When Pb4Sn3S7 [Imm2] (-1.5% uniaxial strain along [100]) is calculated with HSE12, the calculated band gap is 0.18 eV.
We ran SevenNet-l3i5 (machine-learned potential) on Ti3SiC [Cmcm] and found that its volume is 13.6 Å³/atom.
When AgAlSe2 [R3m, no. 160] is calculated with SevenNet-0 (machine-learned potential), the energy of formation is -0.49 eV/atom.
We ran r2SCAN+D3(BJ) on La2SnBr2 [R-3m, no. 166] and found that its volume is 35.9 Å³/atom.
When TaFe6Cd [P4/mmm, no. 123] is calculated with PET-OMat-S (machine-learned potential) (remark: without LO-TO splitting), the top optical phonon is 276 cm-1.
When In2AlN2As [P3m1, no. 156] (-1% biaxial strain in the (0001) plane) is calculated with PBEsol, the mean in-plane stress, positive in tension is -1.847 GPa.
We ran PBEsol on HfCu4Cd [F-43m, no. 216] and found that its volume is 13.9 Å³/atom.
When C6H8N10O10 [P-1, no. 2] (-0.8% biaxial strain in the (010) plane) is calculated with HSE06+D3, the calculated smallest direct gap is 3.576 eV, the energy relative to the unstrained cell is 0.312 meV/atom and the mean in-plane stress, positive in tension is -0.259 GPa.
When LuInS3 [Cmc21] is calculated with HSE06+D3(BJ), the calculated smallest direct gap is 2.949 eV.
We ran r2SCAN on LiMnAu2 [Fm-3m] (spins up-up-down-down) and found that its net moment is 0.00 μB/atom.
When InGa6P5As2 [R3m] is calculated with PBEsol, the volume is 21.5 Å³/atom.
When TiCo2As2 [P-3m1, no. 164] (+1.5% uniaxial strain along [1-100]) is calculated with MACE-MPA-0 (machine-learned potential), the volume is 15.1 Å³/atom.
We ran M06-HF on GaAlPAs [Pmm2] and found that its calculated band gap is 5.66 eV.
We ran r2SCAN on SnTe2 [Pa-3, no. 205] (+3% biaxial strain in the (111) plane, other dimensions held) and found that its energy relative to the unstrained cell is 12.75 meV/atom and its mean in-plane stress, positive in tension is 1.753 GPa.
When In3AsSb2 [P-3m1, no. 164] (P-3m1 order with 17% unlike pairs) is calculated with PBEsol+D3(BJ), the calculated band gap is 0.00 eV.
We ran r2SCAN+D3(BJ) on C2N2O6S2 [C2/c, no. 15] (at 3 GPa) and found that its volume is 11.2 Å³/atom.
When Cs2UO2Cl4 [C2/m, no. 12] (+2.25% biaxial strain in the (001) plane, other dimensions held) is calculated with LDA+U, the energy relative to the unstrained cell is 3.567 meV/atom and the mean in-plane stress, positive in tension is 0.897 GPa.
When CdGeBi2 [I-42d, no. 122] is calculated with r2SCAN, the energy of formation is 0.13 eV/atom.
When Ti2CoVSi2 [R3m, no. 160] is calculated with SevenNet-0 (machine-learned potential), the bulk modulus is 152 GPa.
When C7H11NO5 [P-1, no. 2] (-1% uniaxial strain along [010]) is calculated with rVV10, the volume is 8.7 Å³/atom. When unstrained C7H11NO5 (P-1) is measured, the volume is 9.05 Å³/atom (295 K, diffraction).
We ran N12-SX on C13H6Cl2N3O2 [P2_1/c, no. 14] (-3% biaxial strain in the (001) plane) and found that its calculated smallest direct gap is 1.197 eV.
We ran r2SCAN on Ge3Si2C [P3m1, no. 156] (+3% uniaxial strain along [0001]) and found that its lattice constant a is 3.677 Å, its lattice constant c is 19.04 Å, its density is 4.262 g/cm³, its mean distance to the nearest neighbour is 2.204 Å, its shortest distance from Ge to its first shell of neighbours is 2.051 Å and its longest distance from Ge to its first shell of neighbours is 2.533 Å.
We ran PBEsol on Cu2ZnSnS2Se2 [Fmm2, no. 42] and found that its shear modulus (Hill average) is 27.78 GPa, its Young's modulus (Hill average) is 73.91 GPa, its Poisson's ratio (Hill average) is 0.330, its longitudinal speed of sound in a polycrystal is 4.555 km/s, its transverse speed of sound in a polycrystal is 2.294 km/s and its elastic Debye temperature is 277.7 K.
We ran rev-vdW-DF2 on Xe [Fm-3m] (at 8 GPa) and found that its hole mass (harmonic mean over directions) is 0.649 m_e.